DFT results

Ru₃Co₂Rh₃ (Pmm2), at a pressure of 7.5 GPa by r2SCAN -> magnetization M 0.5 μB/atom
In₃AlN₃P (P3m1) by PBEsol -> average DOS within approximately ±0.2 eV of the Fermi level 0.111 states/eV per atom
TiV4Nb (F-43m) by PBEsol -> average DOS within approximately ±0.2 eV of the Fermi level 1.821 states/eV per atom, shear modulus (VRH average) 20.34 GPa, Young's modulus E in the Hill approximation 58.80 GPa, c11 206.9 GPa, c12 165.3 GPa, c44 20.06 GPa
ordered PbSe₀.₅Te₀.₅, 2D sheet by LDA -> calculated Eg 0.9 eV
Ti2Au2AlTl (P-4m2) by PBEsol -> volume 20 Å³/atom
Li₄MnVAs₃O₁₂ (P1) by PBEsol -> E_form -1.7 eV per atom
Pb₂Mg₂SeTe₃ (P4̄m2) by LAK -> CBM effective mass 0.83 m0
Cs₂PbF₆ (Fm3̄m) by PBEsol -> Poisson's ratio (Voigt–Reuss–Hill average) 0.328, polycrystalline longitudinal elastic wave velocity vl 1.988 km s⁻¹, speed of sound (shear waves, polycrystal) 1.006 km s⁻¹, Debye temperature ΘD from the average sound velocity 120.1 K
Mg₂SnZnSe₄ (C2/m) by PET-OMat-S+D3(BJ) (machine-learned potential) -> E_form -0.8 eV per atom
B2 RhIn, +1% (110) biaxial strain by AM05 -> calculated Eg 0.0 eV
FePt₃ (I4/mmm) by PBEsol -> magnetization M 0.9 μB/atom; vs measured: Fe0.25Pt0.75 (alloy, Fm-3m): saturation moment per atom 0.94 μB (4.2 K, magnetization)
SrAl2O4 (P21) by r2SCAN -> volume 14 Å³/atom; vs measured: volume 13.71 Å³/atom (diffraction)
MnOsSe2 (P-4m2) by rev-vdW-DF2 -> average DOS within approximately ±0.2 eV of the Fermi level 0.613 states/eV per atom, Fermi-surface average of vF 3.111 10⁵ m/s, spin polarization near the Fermi level -12.60 %, largest local spin magnetic moment μ_spin 2.406 μ_B, magnetocrystalline anisotropy per atom (positive favours an easy axis over an easy plane) -0.813 meV atom⁻¹, MAE per unit volume (positive for easy-axis anisotropy) -6.550 MJ/m³
TiRh₆Al₅ (Cmmm) by r2SCAN -> mass per unit volume 8.209 g/cm³, average nearest-neighbor distance 2.587 Å, lattice parameter a 4.230 Å, cell length b 12.68 Å, lattice constant c 6.037 Å, mean first-shell distance at the Rh site 2.678 Å
HfAg5 (P4/mmm) by TM -> average DOS within approximately ±0.2 eV of the Fermi level 0.555 states/eV per atom
Ti₂IrPtNi₂Tl₂ (P4̄m2) by PBEsol -> E_form -0.2 eV per atom